Computed values

Calculations on a substitutional Te impurity at the Br site in Br$_2$IK (R$\bar{3}$m) (1 in 14) with r²SCAN+rVV10 (remark: doubtful: the run may have ended in a false, metastable or unconverged electronic or spin state) yield a calculated gap between filled and empty levels of 0.000 eV.
Calculations on V$_{3}$GaC (vanadium gallium carbide) (Cmcm, no. 63) with SevenNet-l3i5 (machine-learned potential) yield a formation energy of -0.44 eV/atom.
Calculations on a neutral H interstitial defect in Ag$_6$O$_8$Te (R$\bar{3}$) (30-atom cell) with GGA-PBEsol yield a density of states within about 0.4 eV of the Fermi level of 0.347 states/eV per atom.
With r²SCAN, we obtain for Ge$_2$Sn (Cm) a lattice constant a of 15.76 Å, a lattice constant b of 4.199 Å and a lattice constant c of 10.06 Å.
Calculations on S$_2$Se$_6$Sn$_3$Ta (P3m1) with r²SCAN yield a density of states within about 0.4 eV of the Fermi level of 0.200 states/eV per atom.
With HSE, we obtain for a neutral vacancy on the Pd sublattice in HfPdPtSc (F$\bar{4}$3m) (32-atom cell, from the pure elements) (remark: doubtful: it includes the strain energy of another functional's geometry) a formation energy of 2.00 eV.
Calculations on a substitutional Au impurity at the In site (site 1 of 2) in bixbyite In$_2$O$_3$ (1 in 16) with optB88-vdW yield a calculated widest gap near the Fermi level of 0.984 eV and a calculated gap between filled and empty levels of 0.000 eV. Experimentally, undoped In2O3 (Ia-3) has a band gap of 2.93 eV (single crystal, photoelectron spectroscopy).
With HSE, we obtain for the Ag$_3$PtZn$_4$(110) surface (P4/mmm) (4.1 Å film) (remark: doubtful) a density of states within about 0.2 eV of the Fermi level of 0.322 states/eV per atom.
With GAM, we obtain for the (100) surface of Fe3Al (I4/mmm) (10.0 Å film) a density of states within about 0.2 eV of the Fermi level of 0.865 states/eV per atom, a spin polarisation near the Fermi level of -51.94 % and a largest spin moment on one atom of 2.853 μB.
With r²SCAN, we obtain for Mo$_2$Ta$_3$W$_2$ (Fmmm) a density of states within about 0.4 eV of the Fermi level of 0.610 states/eV per atom.
With GGA-PBEsol, we obtain for the (110) surface of Hf4CN3 (P4/mmm) (11.3 Å film) a surface energy of 1.76 J/m2.
Calculations on Pb substituting for In (next to 4 P) in In4P3As (I212121) (12.5% Pb) with HSE yield a calculated widest gap near the Fermi level of 0.294 eV and a calculated gap between filled and empty levels of 0.000 eV.